Simulation summary

InGa2P3 (#156), -1.2% biaxial strain parallel to (11-20) by GW (G0W0@LDA) => theoretical bandgap 1.4 eV
ordered Sn0.75Si0.25O2 (#148), ε_[11-20] = +2%, uniaxial by vdW-DF-cx (remark: doubtful) => hole eff. mass (directional harmonic avg.) 2.018 m_0
TaCrC2 (#166) by PBEsol => theoretical density 10.92 g/cm3, mean nearest-neighbour (NN) spacing 2.116 angstrom, a 3.075 angstrom, lattice constant c 14.32 angstrom, mean Cr-site bond distance (CN = 6) 2.091 angstrom
HgVF6 (P42/mcm) by PBE+U => a 4.921 angstrom, lattice constant c 8.809 angstrom
ZrTeO4 (#65) by MACE-MPA-0+D3(BJ) (machine-learned potential) => lowest zone-center optical phonon frequency (negative if imaginary) -218.0 cm-1
Cs2InCuO2 (#12), in the Cs2AgCuO2 lattice by HSE06 => theoretical bandgap 0.0 eV
ordered Ga0.25Al0.75As (#164), -3.6% biaxial strain parallel to (11-20) by RPBE => theoretical bandgap 0.0 eV; vs experimental value: unstrained Ga0.25Al0.75As (alloy, F-43m): band gap = 2.0 eV (300 K, indirect, Schottky barrier photoresponse)
ZnO by PBE (remark: doubtful) => average high-frequency dielectric constant 5.636; vs experimental value: electronic permittivity = 3.7 (optical frequencies)
NaScSn2O6 (#12) by PBE => theoretical density 4.493 g/cm3, mean nearest-neighbour (NN) spacing 2.042 angstrom, a 10.82 angstrom, length of lattice vector b 5.620 angstrom, lattice constant c 5.416 angstrom, conventional-cell β 115.8 °
CsK2CoF5 (#127) by PBE+U => largest on-site spin moment 2.730 Bohr magnetons
ordered AlP0.5As0.5 (#156), in the Ga2PAs lattice by HSE06 => theoretical minimum direct band gap 2.569 eV
VNbCSi (R3m), -1.5% biaxial strain in the (0001) plane, other dimensions held by r2SCAN => electronic DOS in a window of about ±0.2 eV centered on the Fermi energy 0.893 states/eV per atom, average vF 3.493 10⁵ m/s
Ti3Pd4NiSi8 (#6) by PBE => formation energy -0.4 eV per atom
ZrSe2, 2D sheet by r2SCAN => electron affinity (EA) 5.1 eV
CuAl2 (#164) by EAM (force field) (remark: doubtful: it relaxed to a cell whose proportions differ from the given one's by over 8%; without LO-TO splitting) => ω_max(Γ) 277 cm-1
Pt3NiGeSi3 (Pm), +1.5% shear strain between [001] and [010] by PBEsol => theoretical bandgap 0.0 eV
SnTi3N4Cl4 (#35) by PET-OMat-S+D3(BJ) (machine-learned potential) => Hill shear modulus 28.69 GPa, VRH Young's modulus 71.00 GPa
ordered Mg0.25Zn0.25Cd0.5O (#36), -3.6% biaxial strain parallel to (010) by r2SCAN => longest center-to-vertex distance in the O coordination polyhedron 2.239 angstrom, εzz (z normal to the (010) plane) 4.392 %
BiSb (#160) by PBEsol => cell volume per atom 32 A^3/atom
Sr6CN2S (P4/mmm) by r2SCAN => cell volume per atom 25 A^3/atom
CsCl-type LuAu by WC => cell volume per atom 21 A^3/atom; vs experimental value: volume = 21.35 Å³/atom (diffraction)
antiperovskite ZnCNi3, +3% biaxial strain parallel to (001) by MACE-MPA-0 (machine-learned potential) => cell volume per atom 11 A^3/atom
ordered WSe1.5S0.5, 2D sheet, biaxial strain ε∥ = +0.5% by HSE06 => theoretical minimum direct band gap 2.200 eV
ordered Mg0.5Zn0.5Cl2 (#10) by rSCAN => theoretical bandgap 5.0 eV
KCdSb (#129), ε_[110] = -0.75%, uniaxial by SevenNet-0+D3(BJ) (machine-learned potential) => lowest zone-center optical phonon frequency (negative if imaginary) 33.72 cm-1
monoclinic Cr3Se4 (C2/m) by PBE => cell volume per atom 20 A^3/atom
ordered Sc0.8In0.2N (#87) by LDA => theoretical minimum direct band gap 1.391 eV
ordered In0.8Al0.2P (#160), ε_[0001] = -1%, uniaxial by r2SCAN+rVV10 => theoretical minimum direct band gap 1.491 eV; vs experimental value: In0.8Al0.2P (P63mc): band gap = 1.8 eV (nanostructure, 300 K, broad cathodoluminescence peak assigned to the shell)
PtCu3 (#221) by PBEsol => cell volume per atom 12 A^3/atom
Co10NiCu (#156) by MACE-MPA-0 (machine-learned potential) => Hill shear modulus 87.55 GPa, VRH Young's modulus 228.1 GPa, elastic stiffness c11 324.6 GPa, elastic stiffness c12 151.6 GPa, elastic stiffness c13 103.4 GPa, elastic stiffness c33 370.9 GPa
CuAu-I-type GaAs0.5Sb0.5, +1.2% biaxial strain parallel to (001) by r2SCAN => theoretical bandgap 0.2 eV; vs experimental value: unstrained GaAs0.5Sb0.5 (alloy, F-43m): band gap = 0.81 eV
AuAgZn2 (Fm-3m) by PBE => theoretical density 11.29 g/cm3, mean nearest-neighbour (NN) spacing 2.750 angstrom, a 6.351 angstrom, mean Ag-site bond distance (CN = 8) 2.750 angstrom; vs experimental value: a = 6.294 Å (L2_1 Cu2MnAl type, slow cooled to room temperature)